First-principles data

rSCAN gives BaZrN2 [P4/nmm] a calculated lowest direct bandgap of 1.463 eV. As measured, BaZrN2 (P4/nmm) has a smallest direct gap of 1.99 eV (298 K, diffuse reflectance).
hybrid DFT (HSE06) predicts that Ca2PSb2 [Immm] has a calculated energy gap of 0.00 eV.